DFT results

Crystal  Space group  System  Functional  Remark  Result  lab value
trigonal Mn6CN2  P-31m, trigonal  -  DFT (PBEsol)  -  bulk modulus 249 GPa  -
PbSnO3  C2/m  -  hybrid DFT (HSE06)  -  calculated E_g 3.1 eV  PbSnO3 (Fd-3m): band gap = 2.8 eV (powder, UV-vis diffuse reflectance)
Y2Sb  I4/mmm  -  SevenNet-0 (machine-learned potential)  -  lowest q = 0 optical phonon frequency ν_opt (minus sign if imaginary) 59.75 1/cm  -
triclinic K2MnHgCl6(110)  P-1, triclinic  7.2 Å slab  DFT (r2SCAN)  not the ground state  net spin moment 0.5 Bohr magnetons per atom  -
tetragonal Nb5Au2  I4/mmm, tetragonal  neutral gold vacancy defect, 35-atom supercell  hybrid DFT (HSE06)  -  mean density of states in a window of roughly ±0.4 eV centred on E_F 0.744 states/eV per atom  -
tetragonal RhPt5(110)  P4/mmm, tetragonal  5.8 Å slab  hybrid DFT (HSE06)  -  calculated E_g 0.0 eV  -
LaRhSi2  Cmcm  -  DFT (PBEsol)  -  Debye temperature from elastic constants 357.0 K  -
delta-Pd2Al3  P-3m1  Ge substituting for Al (11-fold site), 1 in 27  DFT (r2SCAN)  -  energy of substitution 1.0 eV  -
tetragonal VPd2Au2  I4/mmm, tetragonal  -  optB88-vdW  -  calculated E_g 0.0 eV  -
rhombohedral Lu3Pd4  R-3, rhombohedral  neutral lutetium vacancy defect, 28-atom supercell  DFT (r2SCAN)  -  average displacement of first-nearest-neighbor atoms away from the defect site -0.150 Å; maximum host-atom displacement 0.550 Å  -
triclinic Co2B2O5  P-1, triclinic  cobalt-site aluminum (site 2 of 2), 1 of 8 replaced  r2SCAN+rVV10  -  total magnetization of the cell 20 μB; maximum spin magnetic moment on a single atom 2.634 μB  -
monoclinic Zn4Sn2SiGeN8  Pm, monoclinic  -  DFT (r2SCAN)  -  hole effective mass m_h* harmonically averaged over directions 0.525 m_0; median energy of optical transitions 7.435 eV; ΔE_mix vs. Pmn21 Zn2SnGeN4 and Pmn21 Zn2SnSiN4 2.652 meV per atom  -
orthorhombic Mn6Co5Ge  Cmmm, orthorhombic  -  DFT (PBEsol)  -  mean density of states in a window of roughly ±0.4 eV centred on E_F 0.725 states/eV per atom; spin polarisation in the vicinity of the Fermi level 54.49 %; maximum spin magnetic moment on a single atom 2.873 μB  -
tetragonal Fe3ZnAl4  P4/mmm, tetragonal  neutral zinc antisite on the iron site (site 2 of 3), 32-atom supercell  DFT (r2SCAN)  doubtful: the result may have an error that comes from the set-up or the analysis  average displacement of first-nearest-neighbor atoms away from the defect site 0.057 Å  -
orthorhombic FeN2  Pnnm, orthorhombic  -  TM  -  mean density of states in a window of roughly ±0.2 eV centred on E_F 0.633 states/eV per atom  -
AgCuGeSe3  Cc  -  DFT (r2SCAN)  -  volume 24 Å³/atom  -
monoclinic Sr2Sn3O8  C2/m, monoclinic  -  rigid-ion Morse (force field)  -  bulk modulus 97 GPa  -
orthorhombic KScRu2O6(100)  Imm2, orthorhombic  8.4 Å slab  DFT (PBEsol)  doubtful  work function 4.5 eV  -
rhombohedral RhPd3As8(0001)  R-3, rhombohedral  6.9 Å slab  DFT (PBEsol)  -  calculated E_g 0.0 eV  -
monoclinic SnGeSb4Te8  Pm, monoclinic  2D slab, layer number N = 1  HSEsol  doubtful  E_vac − E_VBM 5.5 eV  -
tetragonal FePt6Cu  P4/mmm, tetragonal  copper-site gallium, 1 of 4 replaced  SOGGA  -  mean density of states in a window of roughly ±0.4 eV centred on E_F 0.861 states/eV per atom; spin polarisation in the vicinity of the Fermi level -8.53 %; maximum spin magnetic moment on a single atom 3.196 μB  -
tetragonal InB4PSb4  I-4, tetragonal  neutral native indium interstitial, 30-atom supercell, elemental reference states  DFT (r2SCAN)  -  formation enthalpy 4.6 eV  -
HfTa2Nb3N6  P-6m2  Zr substituting for Ta, 1 in 8  PET-MAD-S 1.6 (machine-learned potential)  -  energy of substitution -1.3 eV  -
Zr6SnBi2  P31m  -  DFT (PBEsol)  -  mean density of states in a window of roughly ±0.4 eV centred on E_F 0.686 states/eV per atom  -